First-principles data

Crystal & Space group & Method & Result & observed \\
\hline
AgZnInTe$_3$ & Cm & HSEsol & enthalpy of formation -0.43 eV/atom & - \\
Hf$_4$Sn$_2$CN & P$\bar{3}$m1 & DFT-r2SCAN & net magnetization 0.00 μB per atom & - \\
K$_3$TaS$_4$ & Pnma & derived from HSE06, and from the study of self-trapping (r2SCAN+rVV10, with the carrier's self-interaction removed) & calculated E$_g$ − STH level depth 3.01 eV & - \\
smirnite (Bi$_2$O$_2$(TeO$_3$)) & - & DFT-HSE06 & calculated minimum direct energy gap 3.36 eV; calculated fundamental gap including spin–orbit effects 3.25 eV & band gap = 3.21 eV \\